Calculated properties

[DFT (PBE)] NiAs-type chromium(II) selenide (remark: not the ground state): near-Fermi-level density of states (DOS, window half-width ≈ 0.2 eV) = 0.539 states/eV per atom, average Fermi velocity = 3.376 10⁵ m/s, spin polarisation in the vicinity of the Fermi level = 39.68 %, largest local spin magnetic moment μ_spin = 3.509 Bohr magnetons; vs expt.: ordered moment = 2.9 μB (powder, for Cr, in the basal plane, neutron diffraction)
[DFT (PBEsol)] intermetallic Co2PtNi (Cmmm), under uniaxial strain of -2.25% in the [001] direction, other dimensions fixed: near-Fermi-level density of states (DOS, window half-width ≈ 0.2 eV) = 1.064 states/eV per atom, average Fermi velocity = 3.323 10⁵ m/s, spin polarisation in the vicinity of the Fermi level = -64.16 %, largest local spin magnetic moment μ_spin = 1.659 Bohr magnetons, strain energy = 9.412 meV/atom, uniaxial normal stress (compression negative) = -11.85 GPa
[RPBE] ZrTi3MoN5 (R3m), -2.4% biaxial strain in the (0001) plane, other dimensions held: near-Fermi-level density of states (DOS, window half-width ≈ 0.2 eV) = 0.342 states/eV per atom
[DFT (PBEsol)] SrPbNb2O6 (P4/mmm): near-Fermi-level density of states (DOS, window half-width ≈ 0.2 eV) = 0.308 states/eV per atom
[DFT (PBE)] Au (Im-3m): near-Fermi-level density of states (DOS, window half-width ≈ 0.2 eV) = 0.295 states/eV per atom, average Fermi velocity = 13.68 10⁵ m/s, energy relative to fcc = 23.29 meV/atom
[DFT (r2SCAN)] intermetallic CoRu (P6_3/mmc): near-Fermi-level density of states (DOS, window half-width ≈ 0.2 eV) = 1.168 states/eV per atom, spin polarisation in the vicinity of the Fermi level = 6.74 %, largest local spin magnetic moment μ_spin = 1.815 Bohr magnetons
[DFT (PBE)] barium titanium tin selenide (Ba2TiSnSe6) (P4/mmm) (remark: doubtful): near-Fermi-level density of states (DOS, window half-width ≈ 0.2 eV) = 0.492 states/eV per atom
[RPBE] PtCo3SiS2 (R-3m): near-Fermi-level density of states (DOS, window half-width ≈ 0.2 eV) = 0.728 states/eV per atom, spin polarisation in the vicinity of the Fermi level = 6.29 %, largest local spin magnetic moment μ_spin = 0.683 Bohr magnetons
[DFT (PBEsol)] aluminum antimonide (P6_3/mmc): near-Fermi-level density of states (DOS, window half-width ≈ 0.2 eV) = 0.396 states/eV per atom, average Fermi velocity = 7.378 10⁵ m/s, E − EZB = 120.6 meV/atom
[AM05] WP (P-6m2): near-Fermi-level density of states (DOS, window half-width ≈ 0.2 eV) = 0.398 states/eV per atom, average Fermi velocity = 6.613 10⁵ m/s
[DFT (r2SCAN)] intermetallic Ba3Al2Pb2 (Immm): near-Fermi-level density of states (DOS, window half-width ≈ 0.2 eV) = 0.328 states/eV per atom
[DFT (PBEsol)] Ca3Hf3Pb2C2 (P-4m2), on the lattice of Ca3Hf3Sn2C2: near-Fermi-level density of states (DOS, window half-width ≈ 0.2 eV) = 0.514 states/eV per atom
[r²SCAN+rVV10] Ti2CS2 (I4/mmm), (001)-plane biaxial strain: +1%, cell clamped out of plane (remark: doubtful): near-Fermi-level density of states (DOS, window half-width ≈ 0.2 eV) = 0.211 states/eV per atom
[optB88-vdW] intermetallic NbZn2 (Fd-3m) (remark: doubtful): near-Fermi-level density of states (DOS, window half-width ≈ 0.2 eV) = 0.367 states/eV per atom
[DFT (LDA)] lutetium ruthenium boride (LuRu3B2) (P6/mmm): near-Fermi-level density of states (DOS, window half-width ≈ 0.2 eV) = 0.615 states/eV per atom
[DFT (LDA)] Ba2CuTeSe6 (I4/m): near-Fermi-level density of states (DOS, window half-width ≈ 0.2 eV) = 0.247 states/eV per atom
[optB88-vdW] tantalum niobium vanadium nitride (TaNb3VN5) (R3m), at 2 gigapascals: near-Fermi-level density of states (DOS, window half-width ≈ 0.2 eV) = 0.574 states/eV per atom
[DFT (PBEsol)] FePtPdNi (Pmmm): near-Fermi-level density of states (DOS, window half-width ≈ 0.2 eV) = 0.891 states/eV per atom, average Fermi velocity = 3.153 10⁵ m/s, spin polarisation in the vicinity of the Fermi level = -55.42 %, largest local spin magnetic moment μ_spin = 3.188 Bohr magnetons
[DFT (PBEsol)] vanadium tin sulfide (VSnS4) (Cmmm), at 6 gigapascals: near-Fermi-level density of states (DOS, window half-width ≈ 0.2 eV) = 0.343 states/eV per atom, spin polarisation in the vicinity of the Fermi level = 57.81 %, largest local spin magnetic moment μ_spin = 1.048 Bohr magnetons
[DFT (PBE)] Ti2CN (Pmm2), under uniaxial strain of +1.6% in the [010] direction, other dimensions fixed: near-Fermi-level density of states (DOS, window half-width ≈ 0.2 eV) = 0.743 states/eV per atom, average Fermi velocity = 2.245 10⁵ m/s, strain energy = 3.565 meV/atom, uniaxial normal stress (compression negative) = 6.619 GPa
[DFT (r2SCAN)] niobium tantalum nitride (NbTaN2) (P-6m2): near-Fermi-level density of states (DOS, window half-width ≈ 0.2 eV) = 0.044 states/eV per atom
[DFT (r2SCAN)] titanium (P6/mmm): near-Fermi-level density of states (DOS, window half-width ≈ 0.2 eV) = 0.809 states/eV per atom
[GFN1-xTB (tight binding)] PbSi3C2Ge2 (P3m1): near-Fermi-level density of states (DOS, window half-width ≈ 0.2 eV) = 0.210 states/eV per atom
[GFN1-xTB (tight binding)] Ge2C3 (R-3m), at 4.5 gigapascals: near-Fermi-level density of states (DOS, window half-width ≈ 0.2 eV) = 0.191 states/eV per atom